Computed values

| Formula | Space group | System | Functional | Remark | Result | experiment |
|---|---|---|---|---|---|---|
| Au2Ag3 | - | (100)-oriented slab, thickness t ≈ 10 Å | PBEsol | - | work function 4.86 eV | - |
| scandium vanadate | Cmcm | - | r2SCAN+rVV10 | - | calculated widest gap near the Fermi level 3.443 eV; calculated gap between filled and empty levels 3.443 eV | ScVO4 (I41/amd): optical gap 3.49 eV (77 K, lowest band of the luminescence excitation spectrum) |
| SrAl2Ge2O8 | P-3 | N atom occupying an O lattice site (2-fold site), 1-in-24 replacement | r2SCAN | - | net spin moment of the cell 1 μB; largest spin moment on one atom 0.659 μB | - |
| Bi2FeAlO6 | R-3 | Co substituting for Fe, 1 in 4 | PBEsol | not the ground state | substitution energy 1.32 eV | - |
| Ti2TaIr | - | (110)-oriented slab, thickness t ≈ 9 Å | BLYP | - | work function 3.29 eV | - |
| ScTa2Al4 | I4/mmm | Ti atom occupying a Ta lattice site, 1-in-8 replacement | r2SCAN | - | lattice constant a 6.754 Å; lattice constant c 5.407 Å; mean distance from the doped site to its 10 nearest neighbours 2.768 Å; change in volume per atom -0.178 % | - |
| hexagonal yttrium indium oxide | P63cm | Bi atom occupying an In lattice site, 1-in-6 replacement | r2SCAN | - | calculated widest gap near the Fermi level 2.182 eV; calculated gap between filled and empty levels 2.182 eV | undoped YInO3 (P63cm): band gap 3.8 eV (powder, diffuse reflectance edge) |
| Ti4Mo | P-1 | neutral Ti vacancy defect (next to 4 Mo and 10 Ti), 30-atom simulation cell | PBEsol | - | density of states within about 0.4 eV of the Fermi level 1.385 states/eV per atom | - |
| Ta2CN | Cmc21 | (110) slab, 8.2 Å thick film | rev-vdW-DF2 | - | calculated band gap 0.00 eV | - |
| Ca2IrAgC | P4/mmm | Pb atom occupying an Ag lattice site, 1-in-6 replacement | vdW-DF2 | doubtful: it includes the strain energy of another functional's geometry | substitution energy 0.27 eV | - |
| Ca2Cu3 | - | (10-10)-oriented slab, thickness t ≈ 11 Å | HISS | - | work function 3.13 eV | - |
| PdAu4In2 | Cmmm | neutral Pd-on-In antisite defect, relative to the pure elements, supercell of 28 atoms | r2SCAN+SOC | doubtful: it includes the strain energy of another functional's geometry | defect formation energy 0.71 eV | - |
| CeOsSi3 | I4mm | (100) slab, 10.4 Å thick film | PBEsol | - | surface energy 1.69 J/m2 | - |
| Ti2Ni | Cmcm | - | r2SCAN | - | lattice constant a 4.932 Å; lattice constant b 8.609 Å; lattice constant c 8.313 Å; density 5.812 g/cm³; mean distance to the nearest neighbour 2.485 Å; shortest distance between two atoms 2.336 Å | - |
| L21 TaCo2Al | - | - | PBEsol+SOC | - | density of states within about 0.4 eV of the Fermi level 0.553 states/eV per atom; largest spin moment on one atom 0.971 μB; largest orbital moment on one atom, in size 0.055 μB | ordered moment 0.75 μB (for Co) |
| Hf4Ti15MnNb4N24 | I4mm | - | r2SCAN+rVV10 | - | density of states within about 0.4 eV of the Fermi level 0.400 states/eV per atom; spin polarisation near the Fermi level -1.39 %; largest spin moment on one atom 3.920 μB | - |
| LaIrZn | Pnma | (001) slab, 12.3 Å thick film | HSE03 | - | density of states within about 0.2 eV of the Fermi level 0.420 states/eV per atom | - |
| Hf2VPd2Ni2As4 | Pm | Zn substituting for Pd (10-fold site), 1 in 6 | MACE-MPA-0 (machine-learned potential) | - | substitution energy 0.88 eV | - |
| Ag4Cu | C2/c | (001) slab, 4.6 Å thick film | LDA | doubtful | density of states within about 0.2 eV of the Fermi level 0.264 states/eV per atom | - |
| CrRu3 | Pmmn | (001) slab, 13.8 Å thick film | r2SCAN+rVV10 | - | work function 4.77 eV | - |
| Ti4CoSn | P4/mcc | In substituting for Sn, 1 in 4 | r2SCAN+SOC | - | substitution energy 0.40 eV | - |
| IrRhNi2Al4 | R-3m | - | LDA | - | density of states within about 0.2 eV of the Fermi level 0.557 states/eV per atom | - |
| Hf3MoRu2 | - | (110)-oriented slab, thickness t ≈ 11 Å | PBEsol | - | density of states within about 0.2 eV of the Fermi level 0.972 states/eV per atom | - |
| CaIrGa3 | I4mm | neutral Ga vacancy defect (8-fold site), 25-atom simulation cell | OFR2 | - | density of states within about 0.4 eV of the Fermi level 0.488 states/eV per atom | - |
| B2PSb | R3m | - | PBEsol | - | calculated smallest direct gap 1.496 eV | - |
| CuAg3Au4O8 | Pm | - | rev-vdW-DF2 | - | density of states within about 0.4 eV of the Fermi level 0.315 states/eV per atom; energy of mixing from AgAuO2 and CuAuO2 in the P21/m structure 14.86 meV/atom | - |
| PdZrAs2 | P4/nmm | (100) surface, 3.9 Å film | optB88-vdW | - | work function 4.63 eV | - |
| barium titanium selenide | P3m1 | (11-20) slab, 4.5 Å thick film | PBEsol | - | surface energy 0.10 J/m2 | - |
| SnGe14C | P3m1 | neutral Sn vacancy, 64-atom cell, from the pure elements | PBEsol | doubtful | defect formation energy 0.96 eV | - |
| Pd6Ge2S | P31m | - | EV93 | - | density of states within about 0.4 eV of the Fermi level 0.405 states/eV per atom | - |
| Pt4SSe7 | P3m1 | P atom occupying a Se lattice site (site 1 of 7), 1-in-21 replacement | SOGGA | - | density of states within about 0.4 eV of the Fermi level 0.242 states/eV per atom | - |
| La2Y2Ge2O | I4/mmm | (100) surface, 9.1 Å film | HSE06 | - | work function 3.05 eV | - |